First-principles data

rSCAN gives MoSn2S2Se4 (No. 164) (at 4.5 GPa) (remark: doubtful) a density of states within about 0.2 eV of the Fermi level of 0.167 states/eV per atom.
RPBE predicts that BaHgFeAs2 (No. 22) (remark: doubtful: it includes the strain energy of another functional's geometry) has a formation energy of -0.40 eV/atom.
DFT (PBEsol) predicts that Sc2GaAlS6 (R3) has an elastic Debye temperature of 359.8 K.
PBE+U predicts that Na2Cr2MnO7 (P-421m) has a largest spin moment on one atom of 4.510 μB.
DFT (PBEsol) gives PdIn3 (No. 194) a density of 7.622 g/cm³, a mean distance to the nearest neighbour of 2.714 Å, a lattice constant a of 8.723 Å, a lattice constant c of 2.981 Å and a mean distance from the Pd site to its 8 nearest neighbours of 2.781 Å.
DFT (PBE) gives Sr2Ti2O3Se3 (No. 65) (at 3 GPa) a volume of 18.1 Å³/atom.
PET-MAD-S 1.6 (machine-learned potential) gives Ca3F2Br4 (No. 139) a formation energy of -2.83 eV/atom.
GFN1-xTB (tight binding) gives CSi7 (No. 156) a density of states within about 0.2 eV of the Fermi level of 0.044 states/eV per atom.
DFT (PBEsol) predicts that Sr2TiRuO6 (No. 87) (under biaxial strain of +1.6% in the (001) plane, other dimensions fixed) (remark: doubtful) has a mean distance to the nearest neighbour of 2.119 Å.
In experiments on In5Bi3 (I4/mcm) at ambient pressure, the band gap is 0 eV (a metal, no gap). DFT (PBE) predicts that In5Bi3 (No. 140) (at 2 GPa) has a calculated band gap of 0.00 eV.
DFT (PBE) gives ZrMo3Fe3Si6 (Cmm2) (at 20 GPa) (remark: not the ground state) a longest distance from Fe to its first shell of neighbours of 2.621 Å and a change in volume of -8.947 %.
PBE+D3(BJ) gives ordered Cd0.5Zn0.5Ga2O4 (No. 12) ((001)-plane biaxial strain: -1%) a calculated band gap of 0.76 eV.